GGA-PBE run on Lu3Ir7B2 [R-3m], no spin finished: mean atomic volume = 16 Å³ per atom
r²SCAN+rVV10 run on Cs2Rb3NaSe3 [Amm2] finished: mean atomic volume = 37 Å³ per atom
GGA-PBE run on TaZrN2 [P6_3/mmc] finished: mean atomic volume = 11 Å³ per atom
GGA-PBE run on ordered K0.5Na0.5Br [R-3m] finished: mean atomic volume = 32 Å³ per atom
r²SCAN run on CaPd2Al3 [P6/mmm] finished: mean atomic volume = 18 Å³ per atom [experiment: volume 17.88 Å³/atom (293 K, diffraction)]
r²SCAN run on AlPtIrMn2 [Cmmm] finished: mean atomic volume = 14 Å³ per atom
r²SCAN run on NiCuZn3Sb3 [P3m1] finished: mean atomic volume = 19 Å³ per atom
r²SCAN run on V3AsTe3 [P6_3/m] finished: mean atomic volume = 24 Å³ per atom
GGA-PBE run on YGe3 [Cmcm] finished: mean atomic volume = 21 Å³ per atom
r²SCAN run on Rb2Gd4Pd2O9 [C2/m] finished: mean atomic volume = 16 Å³ per atom
r²SCAN run on Ca3Ga2N4 [C2/c] finished: mean atomic volume = 14 Å³ per atom
r²SCAN+rVV10 run on wurtz-stannite CdLi2SiS4 finished: mean atomic volume = 20 Å³ per atom
r²SCAN+rVV10 run on InMgSe2 [I-4] finished: mean atomic volume = 30 Å³ per atom
r²SCAN run on CdMgLi2As2 [P-4m2] finished: mean atomic volume = 20 Å³ per atom
r²SCAN run on MoSmO4Cl [C2/m] finished: mean atomic volume = 18 Å³ per atom
r²SCAN+U run on barium monoferrite [R3] finished: mean atomic volume = 18 Å³ per atom [experiment: BaFe2O4 (Cmc21): volume 15.40 Å³/atom (diffraction)]
r²SCAN run on NbTaBaO6 [P-6c2] finished: mean atomic volume = 16 Å³ per atom
r²SCAN+rVV10 run on AuCuTl2S2 [C2/m] finished: mean atomic volume = 24 Å³ per atom
r²SCAN+rVV10 run on CdAgTlTe2 [I-4m2] finished: mean atomic volume = 30 Å³ per atom
r²SCAN+rVV10 run on BeCd3S4 [Pmn2_1] finished: mean atomic volume = 22 Å³ per atom
r²SCAN run on Al2B2P2O11 [C2] finished: mean atomic volume = 18 Å³ per atom
r²SCAN run on Tl3Fe3O11As2 [C2] finished: mean atomic volume = 17 Å³ per atom
r²SCAN+rVV10 run on MgRb2Cl2F2 [I4/mmm] finished: mean atomic volume = 21 Å³ per atom
r²SCAN+rVV10 run on thallium selenate [P-3m1] finished: mean atomic volume = 18 Å³ per atom [experiment: Tl2SeO4 (Pnma): volume 18.84 Å³/atom (291 K, diffraction)]
r²SCAN+rVV10 run on CrNbO4 [I41md] finished: mean atomic volume = 11 Å³ per atom
GGA-PBE run on SrSiN2 [P2_1/c] finished: mean atomic volume = 14 Å³ per atom [experiment: volume 13.71 Å³/atom (150 K, diffraction)]
GGA-PBE run on indium tungstate [R3] finished: mean atomic volume = 21 Å³ per atom [experiment: In2W3O12 (Pbcn): volume 18.38 Å³/atom (diffraction)]
r²SCAN+rVV10 run on SiBO3Cl [P-3] finished: mean atomic volume = 17 Å³ per atom
r²SCAN+U run on VAsO4 [I4_1md] finished: mean atomic volume = 10 Å³ per atom
r²SCAN run on Bi3ScLu2 [P6_3/mcm] finished: mean atomic volume = 30 Å³ per atom
r²SCAN run on Cu5Sr3O10 [P-1] finished: mean atomic volume = 14 Å³ per atom
r²SCAN+rVV10 run on Sn2BiSe2I3 [P3m1] finished: mean atomic volume = 35 Å³ per atom